{"compound": "HfN", "space_group": "P63/mmc, #194", "system": "started as NiAs type", "method": "DFT-PBEsol", "remark": "doubtful", "average v_F [10⁵ m/s]": 5.599}
{"compound": "Ni2PtFe", "space_group": "R-3m, #166", "system": "+1% uniaxial strain along [0001]", "method": "EAM (force field)", "V/N [Å³/atom]": 12.0}
{"compound": "ordered Hf0.25Zr0.25Ti0.5O2", "space_group": "Pmm2, #25", "method": "MACE-MPA-0+D3(BJ) (machine-learned potential)", "remark": "without LO-TO splitting", "highest phonon wavenumber at q = 0 (without LO–TO splitting) [cm-1]": 637}
{"compound": "Y3CF5", "space_group": "P-62m, #189", "method": "PET-MAD-S 1.6 (machine-learned potential)", "lowest optical-branch frequency at the BZ center (negative for an imaginary mode) [cm-1]": 33.11}
{"compound": "anatase-type SnO2", "space_group": "I41/amd", "measured": "SnO2 (tetragonal, P42/mnm): density 6.9 g/cm³", "method": "DFT-PBEsol", "density [g cm⁻³]": 6.031, "mean NN distance [Å]": 2.067, "unit-cell parameter a [Å]": 4.019, "c lattice constant [Å]": 10.28, "d_min(Sn–any atom) [Å]": 2.067}
{"compound": "InAlAsP", "space_group": "Pmm2", "method": "GW (G0W0 from PBE)", "theoretical direct gap E_g,dir [eV]": 1.569}
{"compound": "WTiZrSi6", "space_group": "P2, #3", "system": "+1.5% biaxial strain in the (001) plane, other dimensions held", "method": "PET-OMAD-S (machine-learned potential)", "strain energy [meV per atom]": 7.680, "avg. in-plane stress (+ = tension) [GPa]": 5.549}
{"compound": "InAlPSb", "space_group": "P3m1", "system": "+2.25% biaxial strain in the (11-20) plane, other dimensions held", "method": "PET-OMAD-S (machine-learned potential)", "remark": "without LO-TO splitting", "highest phonon wavenumber at q = 0 (without LO–TO splitting) [cm-1]": 374}
{"compound": "SnTa", "space_group": "P63/mmc, #194", "method": "DFT-PBEsol", "remark": "without LO-TO splitting", "highest phonon wavenumber at q = 0 (without LO–TO splitting) [cm-1]": 199}
{"compound": "t-Se", "system": "+2% uniaxial strain along [0001]", "measured": "unstrained Se (P3221): smallest direct gap 1.95 eV (at an unstated temperature)", "method": "HSE06@PBE", "theoretical direct gap E_g,dir [eV]": 0.791}
{"compound": "ScLaS3", "space_group": "P3m1, #156", "method": "DFT-PBEsol", "ΔE_f [eV atom⁻¹]": -1.96}
{"compound": "C15 Al2Ca", "space_group": "Fd-3m, #227", "measured": "volume 21.49 Å³/atom (diffraction)", "method": "revTPSS", "V/N [Å³/atom]": 21.0}
{"compound": "Ni3Si", "space_group": "Pm-3m", "method": "SevenNet-0 (machine-learned potential)", "lowest optical-branch frequency at the BZ center (negative for an imaginary mode) [cm-1]": 130.3}
{"compound": "InLiSe2", "space_group": "Pna21, #33", "system": "-1% biaxial strain in the (010) plane", "method": "WC", "direction-averaged hole mass m_h (harmonic mean) [m0]": 0.477, "strain energy [meV per atom]": 0.801, "avg. in-plane stress (+ = tension) [GPa]": -0.483}
{"compound": "NaNO2", "space_group": "Imm2, #44", "system": "+1.6% uniaxial strain along [001], other dimensions held", "method": "DFT-PBEsol", "mean NN distance [Å]": 1.567, "distance from oxygen to the closest atom in its first coordination shell [Å]": 1.267, "longest center-to-vertex distance in the O coordination polyhedron [Å]": 1.267}
{"compound": "MgCdZn2Te4", "space_group": "Pm", "system": "-0.75% biaxial strain in the (001) plane", "method": "PBE+D3", "direction-averaged hole mass m_h (harmonic mean) [m0]": 0.238}